Simulation summary

Formula & Symmetry & Case & Theory & Remark & Result & measured \\
\hline
Na$_2$Ba(O$_2$)$_2$ & C2/m & - & r²SCAN+rVV10 & - & net magnetic moment 0.0 μB/atom & - \\
NaLi2(CN2)(N3) & P-1 & - & r²SCAN+rVV10 & - & density 1.85 g/cm³; cohesive energy 4.48 eV/atom & - \\
ScTi$_2$S$_4$Cl$_3$ & P$\bar{3}$ & - & HSE06 & - & calculated band gap 0.7 eV & - \\
KTh2Se6 & Immm & - & r²SCAN+rVV10, for the best-conducting or the mean polarisation & above a zero of ε1 at 2.55 eV that is too damped to count & energy of the lowest plasmon for the best-conducting or the mean polarisation 14.71 eV & - \\
CaPtSi & I4$_1$md & - & PBEsol & - & net magnetic moment 0.0 μB/atom & - \\
NaBeF$_3$ & C2/c & - & HSE06 & - & calculated least direct gap 9.65 eV & - \\
K$_2$NaH$_3$ & P$\bar{3}$m1 & - & the Bethe-Salpeter equation (on r²SCAN's bands) & - & binding energy of the lowest singlet exciton by the Bethe-Salpeter equation 1.052 eV; height of the first bright exciton above the lowest singlet 0.000 meV; total oscillator strength of the first bright exciton 8.85 per nm³; best-polarised oscillator strength of the first bright exciton 13.3 per nm³; height of the lowest singlet exciton above the lowest triplet 380.3 meV & - \\
Mg$_2$PdIn$_2$ & I4/mmm & - & r²SCAN+rVV10, from the optical spectrum & - & plasma energy of the free electrons 6.51 eV & - \\
AlWO4 & C2/m & temperature: 300 & Boltzmann equation in PET-MAD, on a structure that the potential relaxed and DFT didn't & - & share of the lattice thermal conductivity that is tunnelling between modes at 300 K by the Boltzmann equation in a learned potential 1 %; share of the heat-carrying phonons' scattering that is by four-phonon collisions at 300 K by the Boltzmann equation in a learned potential 3 %; free path beyond which half of the heat is carried at 300 K by the Boltzmann equation in a learned potential 64.1 nm & - \\
Li$_3$Sn$_3$AsP$_2$ & P31m & - & r2SCAN & - & formation energy -0.4 eV/atom & - \\
CdTi(BO$_3$)$_2$ & P312 & - & r2SCAN & - & net magnetic moment 0.0 μB/atom & - \\
monoclinic HfO$_2$ & - & - & r²SCAN+rVV10 & - & volume 11 Å³/atom & volume 11.53 Å³/atom (diffraction) \\